With DFT-PBE, we obtain for a 2D form of Sc2SeTe2 (uniaxial strain ε_yy = -1.2%, y in-plane and ⊥ shortest lattice vector) a hole eff. mass (directional harmonic avg.) of 0.185 m_0, an elastic strain energy of 1.077 meV atom⁻¹ and an in-plane uniaxial stress (+ tensile, − compressive) of -0.831 N/m.
With DFT (LDA), we obtain for Ag2BiPO6 (R3) (+1.2% uniaxial strain along [0001]) an average transverse strain of -0.381 %.
Calculations on Cd6S5Se (P3m1) with DFT-PBEsol yield a min. optical phonon freq. at Γ (imag. as negative) of 23.99 cm-1.
Calculations on monoclinic HfO2 ((001)-plane biaxial strain: +4.5%) with DFT-PBEsol yield an atomic volume of 11.9 Å³/atom. When unstrained HfO2 (P21/c) is measured, the volume is 11.53 Å³/atom (diffraction).
With DFT-PBEsol, we obtain for Ag3AuCu2Sn2 (Amm2) ((001)-plane biaxial strain: -2.25%) a maximum first-shell bond length around copper of 3.100 angstrom and a strain component in the direction normal to (001) of 3.308 %.
Calculations on InB3N4 (Pmm2) with rev-vdW-DF2 yield an atomic volume of 11.4 Å³/atom.
Calculations on BiSb3Te6 (Cm) with DFT (LDA) (remark: doubtful) yield a density of states within about 0.2 eV of the Fermi energy of 0.057 states/eV per atom.
With DFT-PBEsol, we obtain for MnGa2O4 (Fd-3m) an average electron effective mass of 0.27 m_0.
Calculations on Mg2Zn4SSe5 (P3m1) with DFT-PBE yield an atomic volume of 24.1 Å³/atom.
With DFT (LDA), we obtain for ordered InP0.75As0.25 (Amm2) (remark: doubtful: the gap is so narrow that the bands may be inverted) an average electron effective mass of 0.02 m_0.
Calculations on HfSnSiGeO8 (I-4m2) with DFT-PBE yield a hole eff. mass (directional harmonic avg.) of 2.236 m_0.
Calculations on open-framework Si (Si24) with GFN1-xTB (tight binding) yield a hole eff. mass (directional harmonic avg.) of 0.452 m_0. As measured, Si (Fd-3m) has a hole mass of 0.49 m_e (300 K).
Calculations on SnSi3Ge4 (P-43m) with PET-OMat-S (machine-learned potential) yield a ΔH_f of 0.07 eV/atom.
Calculations on In4AlGa3N7Sb (Pm) with PET-MAD-S 1.6 (machine-learned potential) yield a ΔH_f of -0.30 eV/atom.
Calculations on ZrV2SSe5 (P3m1) (-2.4% biaxial strain in the (0001) plane) with PBE+D3(BJ) yield an a-axis lattice constant of 3.390 angstrom, a c-axis lattice parameter of 17.72 angstrom, a density of 5.839 g/cm³, an average distance from each atom to its closest neighbor of 2.511 angstrom, a minimum first-shell distance around Se of 2.491 angstrom and a maximum first-shell bond length around selenium of 2.648 angstrom.
Calculations on ordered PbS0.5Se0.5 (Amm2) with rev-vdW-DF2 yield a ΔH_f of -0.57 eV/atom.
Calculations on AgAlO2 (I4mm) (P = 8 GPa) with r2SCAN+D3(BJ) yield a density of states within about 0.2 eV of the Fermi energy of 0.179 states/eV per atom and a ⟨v_F⟩ of 3.201 10⁵ m/s.
Calculations on tetragonal ZrOS (P4/nmm) ((001)-plane biaxial strain: -1.5%) with DFT (r2SCAN) yield a hole eff. mass (directional harmonic avg.) of 0.500 m_0.
Calculations on PbSnSSe (R3m) ((0001)-plane biaxial strain: -1.6%) with DFT (LDA) yield an atomic volume of 25.3 Å³/atom.
With DFT-PBEsol, we obtain for RuWO5 (I4mm) a ΔH_f of -1.40 eV/atom.
With Stillinger-Weber (force field), we obtain for Cd3Zn3S5Te (P3m1) a G_H of 38.17 GPa, a VRH Young's modulus of 99.15 GPa, a c11 of 147.1 GPa, a c12 of 59.81 GPa, a c13 of 49.73 GPa and a c33 of 129.7 GPa.
With vdW-DF2, we obtain for ZnCu2O3 (P4/nmm) (remark: doubtful: it includes the strain energy of another functional's geometry) a ΔH_f of -0.84 eV/atom.
Calculations on Ca2Bi2O5 (P21/c) with HSE06@PBE yield a calculated bandgap energy of 2.96 eV.
Calculations on InPN2 (P3m1) with SevenNet-l3i5 (machine-learned potential) (remark: doubtful: it relaxed to a cell whose proportions differ from the given one's by over 8%) yield an atomic volume of 14.4 Å³/atom.